crystal & space group & system & measured & functional & remark & result \\
\hline
LaAgAl2 & P4/nmm & - & - & r2SCAN & - & near-Fermi-level density of states (DOS, window half-width ≈ 0.2 eV) 0.411 states/eV per atom \\
calcium carbide CaC$_{2}$ & I4/mmm & +2.4% (100) biaxial strain & unstrained CaC2 (C11 tetragonal, I4/mmm): a = 3.87, c = 6.37 Å, density 2.22 g/cm³ & PBEsol & - & lattice parameter c 6.487 Å; theoretical density 2.222 g cm⁻³; avg. NN distance r$_{NN}$ 1.714 Å; shortest Ca nearest-neighbour distance 2.611 Å; distance from calcium to the furthest atom in its first coordination sphere 2.791 Å; lattice strain Δd/d$_{0}$ of the (100) planes -1.053 % \\
InGa2AlAs4 & P-4m2 & - & - & GW (G0W0 from PBE) & - & computed bandgap 1.10 eV \\
Na3As-type Na$_{3}$Sb & - & - & volume 29.48 Å³/atom (diffraction) & r2SCAN & - & mean atomic volume 29.1 A^3/atom \\
B20 CoSi & - & - & Debye temperature 510 K (calorimetric) & PET-OMAD-S (machine-learned potential) & - & polycrystalline P-wave velocity 7.502 km/s; aggregate shear-wave velocity V$_{S}$ 4.183 km/s; Debye temperature (elastic) 632.4 K \\
cubic BaF$_{2}$ & Fm$\bar{3}$m & - & - & PBEsol+D3(BJ) & doubtful & directionally averaged hole effective mass (harmonic mean) 3.329 m₀ \\
Al-Cu compound Al$_{2}$Cu & P$\bar{3}$m1 & - & Al2Cu (Al2Cu type, I4/mcm): band gap 0 eV (a metal, no gap) & WC & - & computed bandgap 0.00 eV \\
AlB2-type ZrB2 & P6/mmm & at 5 GPa & ZrB2 (P6/mmm) at ambient pressure: volume 10.18 Å³/atom (diffraction) & LDA & - & mean atomic volume 9.7 A^3/atom \\
zinc-blende InP & F$\bar{4}$3m & -0.75% [001] uniaxial strain & unstrained InP (F-43m): volume 25.41 Å³/atom (diffraction) & GFN1-xTB (tight binding) & - & mean atomic volume 26.6 A^3/atom \\
2H-CuInO$_{2}$ & P6$_{3}$/mmc & 8 GPa & - & HSE06 & - & computed minimum direct band gap 2.896 eV \\
HgTe & F-43m & - & volume 33.50 Å³/atom (diffraction) & PBEsol & - & mean atomic volume 34.8 A^3/atom \\
GaAlO3 & R3m & +1% biaxial strain in the (0001) plane, other dimensions held & - & PBE+D3(BJ) & doubtful & directionally averaged hole effective mass (harmonic mean) 1.178 m₀ \\